r2SCAN, Reuss's bound at 300 K run on B31 nickel monosilicide finished: bulk modulus (Reuss bound) at room temperature calculated with r²SCAN = 171.0 GPa [measured: bulk modulus 165 GPa (powder, 300 K, synchrotron X-ray diffraction in a diamond anvil cell)]